First-principles data

crystal  symmetry  case  method  remark  result  measured
SiGe  P3m1  -  MACE-MPA-0 (machine-learned potential)  -  volume 22 A^3/atom  -
AcH2 (actinium dihydride)  Fm-3m, #225  (111) facet, 10.1 Å film  LDA+SOC  -  density of electronic states g(E) within roughly 0.2 eV on either side of the Fermi level 0.214 states/eV per atom  -
GaAlAsSb  R3m, #160  -  LDA  -  lowest optical-branch frequency at the BZ center (negative for an imaginary mode) 57.11 cm^-1  -
gallium lutetium indium oxide Ga2LuInO6  R3, #146  -  r2SCAN  doubtful: it includes the strain energy of another functional's geometry  alloy formation enthalpy from the R3 parent compounds GaLuO3 and GaInO3 4.497 meV/atom  -
vanadium rhenium sulfide VReS4  -  2D sheet  PBE  -  ionization potential (IP) 5.6 eV  -
Sr4Te3S  Pm-3m, #221  -  r2SCAN  -  B_0 38 GPa  -
AlTaO4  I41md  (110) surface, 4.6 Å film  LDA  doubtful: it includes the strain energy of another functional's geometry  surface energy 1.4 J/m2  -
Al2In2PAs3  Pmm2, #25  -  r2SCAN+D3(BJ)  doubtful: it includes the strain energy of another functional's geometry  alloy formation enthalpy from the Pmm2 parent compounds In4PAs3 and Al4PAs3 11.75 meV/atom  -
LuTaO4 (lutetium tantalate)  P2/c, #13  Ti-on-Ta substitution (Ti_Ta), 1 in 4  MACE-MPA-0 (machine-learned potential)  -  energy of substitution 1.4 eV  -
intermetallic AgAl5  C2/m, #12  -  TPSS  -  density of electronic states g(E) within roughly 0.4 eV on either side of the Fermi level 0.354 states/eV per atom  -
sodium manganese phosphide NaMnP  P4/nmm, #129  (100) facet, 7.5 Å film  PBE  -  net magnetic moment μ 0.7 Bohr magnetons per atom  -
InS  P63/mmc  -  PBE0@PBE  doubtful: the k-mesh, or the interpolation on it, may be too coarse  theoretical band-gap energy 2.2 eV  InS (β, orthorhombic, Pnnm): band gap 2.07 eV (indirect)
SnF2  P41212  (001) surface, 8.5 Å film  PBE  -  average nearest-neighbor distance ⟨d_NN⟩ 2.109 Å; distance between the top and bottom atomic planes of the slab 7.024 Å; smallest interatomic separation 2.107 Å  -
zinc-blende HgSe  F-43m  (110) surface, 11.1 Å film  HSE06  -  ionization potential (IP) 5.8 eV  HgSe (F-43m): ionisation energy 5.8 eV (photoelectric threshold)
Al4P3Sb  P1, #1  Ge-on-P substitution (Ge_P) (site 2 of 3), 1 in 12  PBE+D3(BJ)  doubtful: it includes the strain energy of another functional's geometry  energy of substitution 1.9 eV  -
chalcopyrite MgSiAs2  I-42d  (110) surface, 4.2 Å film  PBEsol+D3(BJ)  -  ionization potential (IP) 5.4 eV  -
beta-LiAl  Fd-3m  (110) surface, 11.2 Å film  PBEsol  -  surface energy 0.8 J/m2  -
GaAl3N4  Cm  (010) surface, 7.8 Å film  PBE  -  CBM depth below vacuum 3.1 eV  -
Hf3C2N  Immm  (001) surface, 14.6 Å film  PBE  -  work function Φ 3.4 eV  -
α-PbO2-type germanium dioxide  -  Ag-on-Ge substitution (Ag_Ge), 25% Ag  r2SCAN  -  net spin magnetisation per cell 1 μB; maximum local spin moment 0.358 μB  -
2H-molybdenum ditelluride  P6_3/mmc, #194  2D sheet, 2 layers  optB88-vdW  -  theoretical minimum direct band gap 1.062 eV  MoTe2 (P63/mmc): smallest direct gap 1.06 eV (roughly, as the A exciton's energy, at an unstated temperature, by spectroscopic ellipsometry, on exfoliated multilayer flakes)
TaNbN  P3m1  (11-20) surface, 6.2 Å film  PBEsol  -  average nearest-neighbor distance ⟨d_NN⟩ 2.075 Å; distance between the top and bottom atomic planes of the slab 4.608 Å; smallest interatomic separation 2.016 Å  -
beta-lead(II) oxide  -  In-on-Pb substitution (In_Pb), 1 in 16  LDA  -  net spin magnetisation per cell 1 μB; maximum local spin moment 0.549 μB  -
Cd5S3Se2(010) surface  Cm, #8  8.5 Å film  vdW-DF-cx  -  ionization potential (IP) 5.8 eV  -